Q: What does HSE06 give for the Ge<sub>Sb</sub> defect (site 1 of 2) in AsB<sub>5</sub>P<sub>2</sub>Sb<sub>2</sub> (Imm2, No. 44) (1 in 10)?
A: The calculated largest gap near E<sub>F</sub> is 0.924 eV and the calculated electronic gap between occupied and empty levels is 0.000 eV.

Task: estimate the SCAN result for the neutral Va<sub>I</sub> defect (site 2 of 2) in iodine (I) (Cmcm, No. 63) (32-atom cell).
Answer: calculated largest gap near E<sub>F</sub> 1.330 eV and calculated electronic gap between occupied and empty levels 0.000 eV
Experiment gives undoped I (Cmce) a band gap of 1.3 eV.

Task: estimate the HSE06 result for the neutral H<sub>i</sub> defect in STe<sub>2</sub>Zn<sub>3</sub> (P6<sub>3</sub>mc, No. 186) (36-atom cell).
Answer: calculated largest gap near E<sub>F</sub> 0.628 eV, calculated electronic gap between occupied and empty levels 0.628 eV, net spin magnetization integrated over the cell 1 μB and maximum local spin moment 0.122 μB

Task: estimate the HSE06 result for a sheet of HfZrTi2S8.
Answer: calculated largest gap near E<sub>F</sub> 1.318 eV and calculated electronic gap between occupied and empty levels 1.318 eV

Task: estimate the HISS result for perovskite lanthanum lutetium oxide.
Answer: calculated largest gap near E<sub>F</sub> 7.177 eV and calculated electronic gap between occupied and empty levels 7.177 eV
Measurements on it find an optical gap of 5.6 eV (perovskite).

Q: What does r2SCAN give for Cl<sub>5</sub>Cs<sub>2</sub>In (P4/mmm, No. 123)?
A: The calculated largest gap near E<sub>F</sub> is 3.497 eV and the calculated electronic gap between occupied and empty levels is 3.497 eV.

Q: What does HSE06 give for I substituting for S (site 1 of 2) in Zn3S2Te (P3m1) (5.56% I)?
A: The calculated largest gap near E<sub>F</sub> is 1.166 eV and the calculated electronic gap between occupied and empty levels is 0.000 eV.

Task: estimate the HSE06 result for Br substituting for I (3-fold site) in EuI2 (Pbca) (1 in 16).
Answer: calculated largest gap near E<sub>F</sub> 3.385 eV, calculated electronic gap between occupied and empty levels 3.385 eV, net spin magnetization integrated over the cell 56 μB and maximum local spin moment 6.983 μB

Task: estimate the vdW-DF2 result for a neutral Hf vacancy (site 1 of 2) in a sheet of Hf3PtS8 (36-atom cell).
Answer: calculated largest gap near E<sub>F</sub> 0.795 eV and calculated electronic gap between occupied and empty levels 0.795 eV

Q: What does HSE06 give for the Ta<sub>Mo</sub> defect in ordered Rb<sub>1.5</sub>Na<sub>0.5</sub>MoO<sub>4</sub> (P-3m1, No. 164) (1 in 6)?
A: The calculated largest gap near E<sub>F</sub> is 4.740 eV, the calculated electronic gap between occupied and empty levels is 1.122 eV, the net spin magnetization integrated over the cell is 1 μB and the maximum local spin moment is 0.543 μB.
Experiment gives undoped Rb1.5Na0.5MoO4 (P-3m1) an optical gap of 4.84 eV (UV-vis-NIR diffuse reflectance edge).

Task: estimate the HSE06 result for the Nb<sub>Ge</sub> defect in GeS<sub>3</sub>Tl<sub>2</sub> (P-1, No. 2) (1 in 6).
Answer: calculated largest gap near E<sub>F</sub> 1.449 eV, calculated electronic gap between occupied and empty levels 1.449 eV, net spin magnetization integrated over the cell 1 μB and maximum local spin moment 0.531 μB
Experimentally, undoped GeS3Tl2 (P-1) has a band gap of 2.3 eV.

Q: What does LDA give for ordered GaP<sub>0.5</sub>As<sub>0.5</sub> (P1, No. 1) (under +2% of biaxial strain in the (010) plane ({110} on the underlying cubic axes))?
A: The calculated largest gap near E<sub>F</sub> is 0.488 eV and the calculated electronic gap between occupied and empty levels is 0.488 eV.
In the lab, unstrained GaP0.5As0.5 (alloy, F-43m) shows a band gap of 2.0 eV (300 K).

Q: What does HSEsol give for the Cl<sub>F</sub> defect in Cs<sub>3</sub>F<sub>3</sub>O<sub>3</sub>Te (R3, No. 146) (1 in 9)?
A: The calculated largest gap near E<sub>F</sub> is 4.448 eV and the calculated electronic gap between occupied and empty levels is 4.448 eV.

Task: estimate the LDA result for the neutral Li<sub>Si</sub> defect in LiNiScSi (F-43m, No. 216) (32-atom cell).
Answer: calculated largest gap near E<sub>F</sub> 0.426 eV and calculated electronic gap between occupied and empty levels 0.000 eV

Q: What does HSE06 give for the In<sub>Hg</sub> defect in Cd<sub>2</sub>HgS<sub>3</sub> (P1, No. 1) (1 in 6)?
A: The calculated largest gap near E<sub>F</sub> is 1.389 eV and the calculated electronic gap between occupied and empty levels is 0.000 eV.

Q: What does DD-r2SCANH give for the F<sub>O</sub> defect (site 2 of 4) in CaGe<sub>2</sub>O<sub>7</sub>Ti (C2, No. 5) (1 in 21) (remark: doubtful: the result may owe much to the strain of another method's geometry)?
A: The calculated largest gap near E<sub>F</sub> is 3.497 eV and the calculated electronic gap between occupied and empty levels is 1.859 eV.